Computed values

Calculations on a Ga_Mg center in MgZnSe2 (P3m1, no. 156) (with 5.56% gallium) with DFT-PBEsol yield a calculated largest energy gap near the Fermi level of 1.688 eV and a calculated energy gap between occupied and unoccupied states of 0.000 eV. With HSE06@PBE, we obtain for K2PdCl4 (P4/mmm, no. 123) (remark: doubtful) a calculated largest energy gap near the Fermi level of 3.117 eV. In the lab, it shows an optical gap of 1.83 eV (single crystal, 8 K, optical absorption).